## ordered MoS1.25Se0.5Te0.25, neutral tellurium antisite on the selenium site (site 2 of 2) in a sheet, supercell size: 36 atoms
r2SCAN+rVV10 results
remark: doubtful
electron affinity: 3.79 eV

## SrLaCo (Cmcm, no. 63)
DFT-r2SCAN results
formation energy: 0.11 eV per atom

## CdHg2Te3 (I-4m2)
DFT-HSE06 results
remark: doubtful: it includes the strain energy of another functional's geometry
formation energy: -0.38 eV per atom

## chalcopyrite CuBS2, gold dopant on a copper site, 1 out of 8
TASK results
calculated widest gap near the Fermi level: 2.332 eV
calculated gap between filled and empty levels: 2.332 eV
measured: CuBS2 (I-42d): optical gap = 3.61 eV (at an unstated temperature, by diffuse reflectance, on a powder)